Simulation summary

trigonal Mg3Bi2 by HSEsol -> incompressibility 43 GPa; vs measured: bulk modulus = 37 GPa (trigonal CaAl2Si2-type, 300 K, equation of state fit to powder XRD)
marcasite FeTe2 by rev-vdW-DF2 -> lattice constant a 5.240 Å, b-axis length 6.234 Å, c-axis lattice parameter 3.869 Å; vs measured: a = 5.26 Å (ε, oP6, on the paper's own axes)